Within PET-MAD-S 1.6 (machine-learned potential), Cu4Ga2N (I4_1/amd) (remark: doubtful: it relaxed to a cell whose proportions differ from the given one's by over 8%; without LO-TO splitting) is found to have a top zone-centre optical mode of 611 cm^-1.
In the lab, unstrained CsPbBr3 (Pnma) shows a volume of 39.83 Å³/atom (diffraction). orthorhombic CsPbBr3 (-0.8% uniaxial strain along [010]) was studied in MACE-MPA-0 (machine-learned potential), where its atomic volume equals 40.7 Å3/atom.
Within r2SCAN, Hf2WC2N (Imm2) is found to have a DOS near E_F (about ±0.2 eV) of 0.298 states/eV per atom.
Na2MnS2 (Ibam) was studied in PBEsol+SOC (remark: not the ground state), where its net magnetization equals 1.00 μB/atom.
Within HISS, Be2Zn5S7 (R3m) is found to have an atomic volume of 18.1 Å3/atom.
Hf2ZrMo3N6 (P-62m) was studied in LDA, where its DOS near E_F (about ±0.4 eV) equals 0.303 states/eV per atom.
Ba2Bi2O7 (C2/m) (-3.6% biaxial strain in the (010) plane) was studied in r2SCAN, where its total energy per atom referenced to zero strain equals 9.987 meV atom⁻¹ and its mean in-plane stress σ_∥ (positive = tensile) equals -1.991 GPa.
PrNiSi (P4/nmm) was studied in PBEsol, where its a-axis length equals 4.021 Å, its unit-cell edge length c equals 6.628 Å, its ρ equals 7.056 g cm⁻³ and its average nearest-neighbour interatomic distance equals 2.546 Å.
C16H10HgN4O2 (P-1) was studied in HSE06+D3, where its computed band gap equals 2.92 eV.
RuCo3GeSi3 (R3) was studied in PET-OMat-S (machine-learned potential), where its bulk modulus K equals 197 GPa.
Within HSE06, URh2Ge2 (I4/mmm) is found to have a DOS near E_F (about ±0.4 eV) of 0.309 states/eV per atom and a max. atomic spin moment m_s of 2.351 μB.
CoNb2Si2 (C2/m) was studied in PET-OMat-S (machine-learned potential), where its formation energy equals -0.67 eV atom⁻¹.